DFT results

Task: estimate the r²SCAN result for the (010) surface of La2Al2Sn in Cmcm.
Answer: adsorption energy of the undissociated NH3 molecule with the r²SCAN meta-GGA -0.64 eV

Task: estimate the the study of adsorption in HSE06+D4 (starting from r2SCAN's structures) result for Nb5In2 (001) in No. 139.
Answer: hydrogen adsorption energy E_ads at the HSE06-D4 level -0.90 eV, nitrogen adsorption energy E_ads at the HSE06-D4 level -2.57 eV and ΔE_H* − ΔE_N* at the HSE06-D4 level 1.67 eV

Q: What does DFT-LDA give for AlB2-type TaB2 in No. 191?
A: The average volume per atom is 8.8 Å³ per atom.
Experimentally, it has a volume of 8.98 Å³/atom (diffraction).

Q: What does r2SCAN+rVV10 give for PrSF in No. 129?
A: The elastic shear modulus is 55 GPa and the Young's modulus E is 141 GPa.

Q: What does r²SCAN give for SmRh3 in No. 194?
A: The mass per unit volume is 10.92 g/cm3, the formation energy with respect to competing phases is -16 meV atom⁻¹ and the total density of states (TDOS) at EF is 0.82 per eV per atom.

Q: What does r²SCAN give for SrCu2GeS4 in I-42m?
A: The E_form is -0.90 eV per atom.

Task: estimate the r²SCAN result for TiAuGa2 in No. 123.
Answer: mass per unit volume 10.04 g/cm3, formation energy with respect to competing phases -2 meV atom⁻¹, cohesive energy (E_coh) 3.87 eV per atom and total density of states (TDOS) at EF 0.46 per eV per atom

Q: What does r2SCAN+rVV10 give for Zn3Al2Te6 in No. 146?
A: The theoretical direct band gap is 2.17 eV.

Q: What does r2SCAN+U give for dolerophanite (Cu2O(SO4))?
A: The elastic shear modulus is 23 GPa and the Young's modulus E is 62 GPa.

Q: What does r²SCAN give for Nb4W5 (110) in No. 139?
A: The surface energy is 2.97 J/m2.

Q: What does RPBE give for the (01-15) surface of TiNb2C2 in R-3m?
A: The RPBE adsorption energy of CO is -2.16 eV.

Q: What does r²SCAN give for YCo2Ge2 in No. 139 (no spin)?
A: The theoretical band-gap energy is 0.00 eV.